Simulation summary

r2SCAN predicts that Ti2V8GeSi5 (No. 1) has a cell parameter a of 4.694 Å, a cell parameter along the b axis of 7.136 Å and a lattice parameter c of 7.136 Å.
r2SCAN gives Ge3Si5 (I-42m) a cell parameter a of 5.520 Å and a lattice parameter c of 11.03 Å.
r2SCAN gives a Hf dopant on a Sc site in Rb2YScSe4 (No. 10) (1 in 4) a cell parameter a of 7.122 Å, a cell parameter along the b axis of 4.106 Å, a lattice parameter c of 8.281 Å, an average of the 6 shortest interatomic distances from the doping site of 2.730 Å and a relative change in volume per atom of -0.594 %.
PBEsol gives Mg5LaY2 (No. 69) a cell parameter a of 7.451 Å, a cell parameter along the b axis of 7.462 Å, a lattice parameter c of 15.10 Å, a density of 3.467 g/cm3, a mean NN distance of 3.184 Å and an average distance from La to its 8 nearest neighbors of 3.230 Å.
r²SCAN+rVV10 predicts that an As dopant on a Te site (next to 3 Bi and 3 Ge) in trigonal Ge2Bi2Te5 (1 in 20) has a cell parameter a of 4.267 Å, a lattice parameter c of 17.38 Å, an average of the 6 shortest interatomic distances from the doping site of 2.905 Å and a relative change in volume per atom of -2.100 %.
PBEsol predicts that Pd2Au3Sn2 (No. 12) has a cell parameter a of 9.226 Å, a cell parameter along the b axis of 3.499 Å, a lattice parameter c of 7.724 Å, a density of 13.88 g/cm3, a mean NN distance of 2.752 Å and a cell angle beta (conventional cell) of 92.46 deg.
PBEsol predicts that a Gd dopant on a vanadium site in scheelite lutetium orthovanadate (1 in 4) has a cell parameter a of 5.100 Å, a lattice parameter c of 10.88 Å, an average of the 4 shortest interatomic distances from the doping site of 2.140 Å and a relative change in volume per atom of 5.439 %.
r2SCAN predicts that a C dopant on a N site (next to 1 Hf, 4 Nb and 1 Ti) in HfTi2NbN4 (No. 99) (1 in 16) has a cell parameter a of 3.099 Å, a lattice parameter c of 8.733 Å, an average of the 6 shortest interatomic distances from the doping site of 2.152 Å and a relative change in volume per atom of 0.508 %.
r2SCAN gives a Br dopant on a Te site in Sc3As2Te (No. 194) (1 in 8) a cell parameter a of 3.948 Å, a lattice parameter c of 19.53 Å, an average of the 6 shortest interatomic distances from the doping site of 3.030 Å and a relative change in volume per atom of -0.268 %.
r2SCAN gives a Hf dopant on a Cu site (site 2 of 2) in Cu2ZnGeTe4 (No. 82) (1 in 8) a cell parameter a of 6.105 Å, a lattice parameter c of 12.15 Å, an average of the 4 shortest interatomic distances from the doping site of 2.725 Å and a relative change in volume per atom of 4.128 %.
r2SCAN predicts that Hf substituting for Ta in Ta2Nb2Ru (I4/mmm) (1 in 10) has a cell parameter a of 3.219 Å, a lattice parameter c of 16.48 Å, an average of the 14 shortest interatomic distances from the doping site of 3.012 Å and a relative change in volume per atom of 0.591 %.
r2SCAN predicts that an As dopant on an O site (site 1 of 4) in CdZn3O4 (No. 4) (1 in 16) has a cell parameter a of 5.990 Å, a cell parameter along the b axis of 5.375 Å, a lattice parameter c of 6.754 Å, an average of the 4 shortest interatomic distances from the doping site of 2.430 Å and a relative change in volume per atom of 2.238 %.
r²SCAN+D3(BJ) predicts that TiSnS2Se2 (No. 12) has a cell parameter a of 13.68 Å, a cell parameter along the b axis of 3.603 Å, a lattice parameter c of 6.402 Å, a density of 4.646 g/cm3, a mean NN distance of 2.534 Å and an average distance from Ti to its 6 nearest neighbors of 2.508 Å.
r2SCAN predicts that a Pt dopant on a Mn site in manganese aluminum (MnAl) (No. 221) (12.5% Pt) has a cell parameter a of 3.041 Å and an average of the 8 shortest interatomic distances from the doping site of 2.629 Å.
r2SCAN gives LiAgGa2Se4 (No. 82) a cell parameter a of 5.949 Å and a lattice parameter c of 10.90 Å.
HSE06 gives a Se dopant on a Br site (next to 2 K and 2 Sr) in KSrBr3 (No. 63) (1 in 18) a cell parameter a of 4.452 Å, a cell parameter along the b axis of 14.70 Å, a lattice parameter c of 11.18 Å, an average of the 4 shortest interatomic distances from the doping site of 3.240 Å and a relative change in volume per atom of 0.532 %.
r2SCAN gives a Te dopant on a P site (next to 3 Nb and 3 Ta) in TaNbMoP3 (No. 156) (1 in 12) a cell parameter a of 3.332 Å, a lattice parameter c of 9.882 Å, an average of the 6 shortest interatomic distances from the doping site of 2.681 Å and a relative change in volume per atom of 2.908 %.
HSE06 predicts that Mg4Al8Ti4SO23 (No. 1) has a cell parameter a of 7.181 Å, a cell parameter along the b axis of 7.333 Å and a lattice parameter c of 7.343 Å.
r²SCAN+D3(BJ) predicts that a Zr dopant on an In site (4-fold site) in In3AlSe6 (No. 8) (1 in 12) has a cell parameter a of 6.835 Å, a cell parameter along the b axis of 3.931 Å, a lattice parameter c of 19.25 Å, an average of the 4 shortest interatomic distances from the doping site of 2.661 Å and a relative change in volume per atom of -0.756 %.
r2SCAN gives a Ta dopant on a Sc site in NaCl-type scandium monoselenide (1 in 16) a cell parameter a of 5.457 Å, an average of the 6 shortest interatomic distances from the doping site of 2.772 Å and a relative change in volume per atom of -0.252 %.
r2SCAN gives orthorhombic distrontium silicide a cell parameter a of 8.134 Å, a cell parameter along the b axis of 5.148 Å and a lattice parameter c of 9.583 Å. Measurements on it find a = 8.13, b = 5.16, c = 9.54 Å (diffraction, on the paper's own axes).
r2SCAN gives a Se dopant on a Te site (site 3 of 7) in Cd2Hg3Zn2Te7 (No. 8) (1 in 21) a cell parameter a of 7.848 Å, a cell parameter along the b axis of 4.530 Å, a lattice parameter c of 26.19 Å, an average of the 4 shortest interatomic distances from the doping site of 2.617 Å and a relative change in volume per atom of -0.886 %.
r2SCAN predicts that a Se dopant on a P site (site 5 of 8) in In5Ga3P8 (No. 8) (1 in 24) has a cell parameter a of 7.064 Å, a cell parameter along the b axis of 4.076 Å, a lattice parameter c of 26.73 Å, an average of the 4 shortest interatomic distances from the doping site of 2.701 Å and a relative change in volume per atom of 1.234 %.
r2SCAN predicts that stannite-type copper cadmium tin selenide has a cell parameter a of 5.852 Å and a lattice parameter c of 11.47 Å. When it is measured, a = 5.834, c = 11.404 Å (diffraction).